Calculated properties

* indium(III) nitride (#194): GFN1-xTB (tight binding) bulk modulus K 104 GPa [experiment: InN (wurtzite, P63mc): bulk modulus 125 GPa (X-ray diffraction)]
* ordered RbCl₀.₈I₀.₂ (#123): PET-MAD-S 1.6 (machine-learned potential) bulk modulus K 13 GPa
* CoAg2Al3 (P3m1): EAM (force field) (remark: doubtful: it relaxed to a cell whose proportions differ from the given one's by over 8%) bulk modulus K 102 GPa
* ordered Sc₀.₆Al₀.₄N (#71): MACE-MPA-0 (machine-learned potential) bulk modulus K 218 GPa
* ordered AlP₀.₂₅As₀.₇₅ (#215): PET-OMat-S (machine-learned potential) bulk modulus K 71 GPa
* IrCo₂Ni (#166): PET-OMat-S (machine-learned potential) (remark: not the ground state) bulk modulus K 203 GPa
* Mg₆Zn₂BN (#123): MACE-MPA-0 (machine-learned potential) bulk modulus K 55 GPa
* copper monoselenide (#216): LDA bulk modulus K 87 GPa
* Ca₄Bi₂O (#139): r²SCAN+rVV10 bulk modulus K 51 GPa
* SiSn (P63mc): r2SCAN bulk modulus K 63 GPa
* AgAuAl (R3m): EAM (force field) (remark: doubtful: it relaxed to a cell whose proportions differ from the given one's by over 8%) bulk modulus K 117 GPa
* CoFe (#221): MACE-MPA-0 (machine-learned potential) bulk modulus K 212 GPa [experiment: bulk modulus 188 GPa (300 K)]